{"formula": "rhombohedral In₃AlAs₃Bi", "sg": "R3m", "xc": "r2SCAN+D4", "DOS within ~0.2 eV of E_F [states/eV per atom]": 0.059}
{"formula": "tetragonal ZrO₂", "sg": "P4₂/nmc", "case": "P = 20 GPa", "xc": "PBEsol", "mean atomic volume [Å³/atom]": 10.2, "observed": "ZrO2 (P42/nmc) at ambient pressure: volume 11.16 Å³/atom (diffraction)"}
{"formula": "tetragonal HfAlSe", "sg": "P4/nmm", "xc": "PBEsol", "Drude plasma energy ħω_p averaged over directions [eV]": 4.282, "ħω_p,ab [eV]": 5.113, "ω_p ∥ c [eV]": 1.647, "orientationally averaged ρλ figure of merit [10⁻¹⁶ Ω m²]": 17.78, "ρλ perpendicular to the c-axis [10⁻¹⁶ Ω m²]": 13.27, "ρλ figure of merit for c-axis transport [10⁻¹⁶ Ω m²]": 55.51}
{"formula": "hexagonal MnFe", "sg": "P6̄m2", "xc": "r2SCAN", "Debye temperature (elastic) [K]": 665.1}
{"formula": "monoclinic CsRb₂Ir₃Se₆", "sg": "Cm", "case": "keeping the CsRb₂Ir₃S₆ lattice", "xc": "r2SCAN-L", "calculated electronic band gap [eV]": 1.31}
{"formula": "KRhSe2", "sg": "R-3m", "case": "on the lattice of RbRhSe2", "xc": "evGW0@r2SCAN", "calculated electronic band gap [eV]": 1.45}
{"formula": "tetragonal ordered Cd₀.₈Mg₀.₂Te", "sg": "I4̄m2", "xc": "r2SCAN", "mean atomic volume [Å³/atom]": 35.0}
{"formula": "2H-SiC", "sg": "P63mc", "xc": "AFQMC", "cohesion energy [eV/atom]": 6.481, "observed": "SiC (zincblende, F-43m): cohesive energy 6.15 eV per atom"}
{"formula": "Mg4RhPd2Au", "sg": "R-3m", "case": "-1% uniaxial strain along [0001]", "xc": "r2SCAN+SOC", "DOS within ~0.2 eV of E_F [states/eV per atom]": 0.401, "elastic strain energy [meV per atom]": 0.875, "uniaxial tensile stress (negative in compression) [GPa]": -1.770}
{"formula": "cubic MgYPdAu", "sg": "F4̄3m", "xc": "M06-SX", "DOS within ~0.2 eV of E_F [states/eV per atom]": 0.515, "Fermi-surface average of v_F [10⁵ m/s]": 8.388}
{"formula": "tetragonal Hf₂WSb", "sg": "P4/mmm", "xc": "r2SCAN", "formation energy from the elements [eV/atom]": -0.21}
{"formula": "tetragonal GeS₂", "sg": "P4₂/nmc", "case": "+2.4% shear, axes [100] and [001]", "xc": "PBEsol on HSE06 bands with spin–orbit coupling", "electron mobility (directional average, 300 K) [cm2/V·s]": 293.8}